crystal & space group & case & functional & remark & result & measured \\
\hline
Cs2CoVCl6 & P-3m1 & - & r2SCAN+U+rVV10 & - & maximum local magnetic moment 2.60 μ_B; saturation magnetic polarisation J$_s$ 0.00 T; lowest energy among non-FM spin configurations, referenced to FM -56 meV per magnetic atom & - \\
Cs$_3$BAs$_2$ & C2/c & - & DFT-r2SCAN & - & incompressibility 15 GPa & - \\
FeVMoO$_7$ & R-3 & - & r2SCAN+U & - & maximum local magnetic moment 4.04 μ_B; saturation magnetic polarisation J$_s$ 0.00 T; lowest energy among non-FM spin configurations, referenced to FM -4 meV per magnetic atom & FeVMoO7 (P-1): ordered moment 4 μB (for Fe, at 4 K, by neutron diffraction) \\
K$_4$PdSn$_4$ & F-43m & - & DFT-r2SCAN & - & calculated energy gap 0.00 eV & - \\
TlOsO$_3$ & R-3 & - & vdW-DF-cx & - & maximum local magnetic moment 0.68 μ_B; saturation magnetic polarisation J$_s$ 0.00 T; lowest energy among non-FM spin configurations, referenced to FM -20 meV per magnetic atom & - \\
Ho2Pd3Sb2 & Pn-3m & - & DFT-r2SCAN & - & D$_{calc}$ 9.98 g/cm^3; energy relative to the most stable decomposition products 135 meV per atom; N(E$_F$) 0.24 per eV per atom & - \\
KCrTiF6 (potassium chromium titanium fluoride) & P4mm, No. 99 & - & r2SCAN+U & - & calculated energy gap 1.90 eV & - \\
Mn2Ni2Be & I4/mmm & - & r2SCAN+rVV10 & - & formation enthalpy -0.27 eV per atom & - \\
CsInBr4 & Ama2 & - & r2SCAN+rVV10 & - & formation enthalpy -1.39 eV per atom & - \\
CoF2 & I-42d & start: HSE06 & spin-polarised G0W0 from HSE06 & - & energy of the lowest unoccupied d state relative to the CBM (G0W0 on HSE06) 2.24 eV & - \\
FeVO(PO4) & P-1 & - & r2SCAN+U & the magnetic order is undecided & maximum local magnetic moment 3.51 μ_B; saturation magnetic polarisation J$_s$ 0.51 T; lowest energy among non-FM spin configurations, referenced to FM -21 meV per magnetic atom & - \\
CeW$_2$B$_6$ & Immm & - & DFT-r2SCAN & - & D$_{calc}$ 10.10 g/cm^3; energy relative to the most stable decomposition products 10 meV per atom; cohesive energy of the solid 6.87 eV per atom; N(E$_F$) 0.23 per eV per atom & - \\
Zn$_2$SnGeN$_4$ & Pmn2$_1$ & - & DFT-r2SCAN & - & calculated energy gap 1.03 eV & - \\
TlPaF6 & Cmme & - & DFT-r2SCAN & - & formation enthalpy -3.59 eV per atom & - \\
LuYCl$_6$ & Cc & - & r2SCAN+rVV10 & - & net magnetic moment μ 0.00 μ_B/atom & - \\
Li$_2$TcCl$_6$ & C2/m & - & DFT-HSE06 & - & calculated minimum direct band gap 3.31 eV & - \\
U$_3$Bi$_2$N$_2$ & I4/mmm & - & DFT-r2SCAN & - & net magnetic moment μ 0.88 μ_B/atom & - \\
Rb2NiBr6 & P2/m & - & r2SCAN+rVV10 & - & D$_{calc}$ 3.97 g/cm^3; energy relative to the most stable decomposition products 46 meV per atom; cohesive energy of the solid 2.83 eV per atom & - \\
Sr$_2$SiSe$_4$ & Pnma & - & a learned potential, on a structure that the potential relaxed and DFT didn't & - & MLIP-relaxed volume (no DFT relaxation) 31.05 Å³/atom; formation energy from a machine-learning potential on its own relaxed structure without DFT relaxation -1.595 eV per atom; ΔE$_{MLIP}$ vs. competing phases (MLIP-relaxed, not DFT-relaxed) 32 meV per atom & - \\
NaSbS$_2$ & P2/c & - & DFT-PBE & - & net magnetic moment μ 0.00 μ_B/atom & - \\
NiMnBr$_4$ & P2$_1$2$_1$2 & - & r2SCAN+U+rVV10 & - & D$_{calc}$ 4.91 g/cm^3 & - \\
Zr3TiAs2 & Pmn21 & - & DFT-r2SCAN & the magnetic order is undecided & net magnetic moment μ 0.00 μ_B/atom & - \\
CsBaTa$_2$S$_6$ & C2 & - & DFT-HSE06 & - & calculated minimum direct band gap 0.98 eV & - \\
AcCuSn & I41md & - & DFT-r2SCAN & - & calculated energy gap 0.00 eV & - \\
CaFe2Se4 & I422 & double counting: fixed, kelvin: 600 & PBEsol+DMFT at 600 K with a fixed double counting, paramagnetic & - & maximum single-axis long-lived local moment of the paramagnetic phase from DMFT 2.5 μ_B; highest DMFT-calculated instantaneous local moment along the quantization axis 2.80 μ_B & - \\
TaC & P6$_3$/mmc & compare: structure & PBEsol against the same structure & - & E − E$_{ref}$ (PBEsol, ref: lower-energy structure in the trial report) 57 meV per atom & - \\
ThHfBr2Cl6 & C2, No. 5 & - & r2SCAN+rVV10 & - & volume per atom 28.8 Å³/atom & - \\
CsBaP & P4/nmm & - & HSE06 under pressure (with r2SCAN's cells and pressures) & - & HSE06 band gap volume deformation potential -4.03 eV; derivative of the minimum direct HSE06 bandgap with respect to ln V -3.57 eV & - \\
Eu$_2$TeCl$_2$ & P-3m1 & - & DFT-PBE & - & volume per atom 31.3 Å³/atom & - \\
Bi$_2$CoCrO$_6$ & R3 & - & DFT-r2SCAN & - & calculated energy gap 1.06 eV & - \\
MgAu2Sn3 & Pn-3m & - & DFT-r2SCAN & - & net magnetic moment μ 0.00 μ_B/atom & - \\
Ba$_2$SiO$_4$ & Imm2 & - & DFT-HSE06 & - & formation enthalpy -2.94 eV per atom & Ba2SiO4 (Pnma): formation enthalpy -2284.9 kJ/mol (298 K) \\